First-principles data

| compound | space group | system | theory | remark | ionization potential [eV] | observed |
|---|---|---|---|---|---|---|
| AuBr | - | I substituting for Br in a sheet, 1 in 18 | PBEsol+D3(BJ) | doubtful | 5.24 | - |
| beta-gallium selenide | P63/mmc | 2D sheet, 4L | PBE+D3(BJ) | - | 5.23 | GaSe (P-6m2): ionisation energy = 5.4 eV (ultraviolet photoemission in ultrahigh vacuum) |
| ZrO2 | P42/nmc | (100) surface, 7.2 Å film | DFT (LDA) | - | 6.20 | - |
| alpha-aluminum hydride(11-20) slab | - | 6.7 Å thick layer | DFT-PBE | - | 6.50 | - |
| Hg4ZnTe5 | R3m | (11-20) surface, 9.1 Å film | DFT (LDA) | - | 5.18 | - |
| CdSe (cadmium selenide) | - | thin (110)-oriented layer, ca. 13 Å thick, outermost selenium exchanged for tellurium | DFT-PBE | - | 5.27 | - |
| monoclinic Hf2Sn2Se3S5 | Cm | 2D sheet, 1-layer | PBE+D3(BJ) | doubtful | 6.29 | - |
| trigonal PtS2 (platinum disulfide) | P-3m1 | 2D sheet, 4L | DFT (LDA) | - | 5.51 | - |
| trigonal LiCrPBr(11-20) slab | P3m1 | 5.3 Å thick layer | DFT-PBEsol | - | 4.70 | - |
| W2SSe3 | P2/m | sheet, 1 layer | rev-vdW-DF2 | doubtful | 5.18 | - |
| monoclinic ordered MoS1.5Te0.5 | P21/m | 2D sheet, 2L | r²SCAN+rVV10 | - | 6.08 | - |
| WS2 | - | sheet, under +0.5% of biaxial strain in its plane | DFT-PBEsol | - | 5.75 | - |
| CuInTe2 | I-42d | (110) surface, 4.4 Å film | DFT (LDA) | - | 5.00 | - |
| rhombohedral GeBi2Te4 | R-3m | 2D sheet, 2L | DFT-PBE | - | 4.85 | - |
| PbCdTe2 | R-3m | (11-20) surface, 4.4 Å film | DFT-PBEsol | - | 4.92 | - |
| trigonal InGa2AsSb2(11-20) slab | P3m1 | 6.6 Å thick layer | r²SCAN+D4 | - | 4.99 | - |
| rhombohedral ordered InP0.2As0.8(11-20) slab | R3m | 8.6 Å thick layer | DFT-PBE | - | 4.87 | - |
| Ga2O3 | - | (0001) film, about 9 Å thick, with Lu for the outermost Ga | HSE06@PBE | - | 4.38 | - |
| trigonal B4N3P(11-20) slab | P3m1 | 5.4 Å thick layer | DFT-r2SCAN | - | 5.30 | - |
| orthorhombic magnesium germanium nitride(010) slab | - | 16.6 Å thick layer | DFT-PBEsol | - | 5.53 | - |
| rhombohedral InScZnO4(11-20) slab | R3m | 8.5 Å thick layer | DFT-PBE | - | 5.12 | - |
| HgAs2O6 | P-31m | (11-20) surface, 9.9 Å film | DFT-PBE | - | 7.10 | - |
| rhombohedral InAlS3(11-20) slab | R3c | 6.3 Å thick layer | PBE0@PBE | - | 7.16 | - |
| orthorhombic ordered Hf0.5Ti0.5O2(100) slab | Pmma | 7.8 Å thick layer | WC | - | 6.87 | - |
| WSe2 (tungsten diselenide) | - | tungsten-site gallium in a sheet, site fraction 1/12 | DFT-HSE06 | doubtful: the run may have ended in a false, metastable or unconverged electronic or spin state | 5.26 | - |
| hexagonal WSeTe | P63mc | 2D sheet, 2L | DFT (LDA) | doubtful | 5.75 | - |
| orthorhombic HfSnO4(010) slab | Cmmm | 13.8 Å thick layer | DFT-PBE | - | 7.29 | - |
| Al2PAs | Cm | (010) surface, 7.9 Å film | DFT-PBEsol | - | 5.57 | - |
| monoclinic ordered Sb2Se0.5Te2.5 | C2/m | 2D sheet, 2L | HSE06@PBE | - | 4.88 | - |
| monoclinic ordered GeSe0.5Te0.5 | P21/m | 2D sheet, 2L | DFT (LDA) | doubtful: the cells may differ in a second way, such as a distortion that only some of them made, so their differences needn't come from the stated change | 4.41 | - |
| lautite (CuAsS) | Pnma | (010) surface, 5.6 Å film | DFT-PBE | - | 4.82 | - |
| InGaAs2 | R3m | (11-20) surface, 8.4 Å film | DFT-PBE | - | 4.94 | - |